{"compound": "germanium(IV) oxide", "space_group": "C2/m", "experiment": "GeO2 (P42/mnm): volume = 9.26 Å³/atom (diffraction)", "method": "hybrid DFT (HSE06)", "mean atomic volume [Å3/atom]": 10.8}
{"compound": "LuS2Tl", "space_group": "P-3m1", "method": "hybrid DFT (HSE06)", "calculated minimum direct band gap [eV]": 3.03, "mass density [g/cm3]": 7.17, "signed distance to the hull of all other phases (positive above) [meV atom⁻¹]": 33}
{"compound": "HfNNaO", "space_group": "R-3m", "method": "r²SCAN+rVV10", "mean atomic volume [Å3/atom]": 12.4}
{"compound": "Al(OH)2F·2H2O", "space_group": "Imm2", "method": "r²SCAN+rVV10", "mean atomic volume [Å3/atom]": 7.5}
{"compound": "YCuOSe", "space_group": "P4/nmm", "experiment": "optical gap = 2.58 eV (polycrystal, bulk sample)", "method": "r²SCANh", "calculated energy band gap [eV]": 2.45}
{"compound": "RhTe6I3", "space_group": "R-3c", "method": "r²SCAN+rVV10", "mean atomic volume [Å3/atom]": 34.4}
{"compound": "B12Na", "space_group": "Fm-3m", "method": "DFT-PBE", "ΔH_f [eV/atom]": 0.10}
{"compound": "SrY2BeO5", "space_group": "Ima2", "method": "DFT (r2SCAN)", "ΔH_f [eV/atom]": -3.27}
{"compound": "AsF3Mn2Sr", "space_group": "I-4m2", "method": "DFT (r2SCAN)", "ΔH_f [eV/atom]": -2.48}
{"compound": "RbSe6Th2", "space_group": "Immm", "method": "HSEsol", "magnetic moment [μB per atom]": 0.00}
{"compound": "Cd2LuNbO6", "space_group": "R3", "method": "r²SCANh", "magnetic moment [μB per atom]": 0.00}
{"compound": "CeNbO4", "space_group": "C2/c", "method": "DFT (r2SCAN)", "mass density [g/cm3]": 6.04, "signed distance to the hull of all other phases (positive above) [meV atom⁻¹]": -74, "crystal binding energy relative to isolated atoms [eV/atom]": 7.01}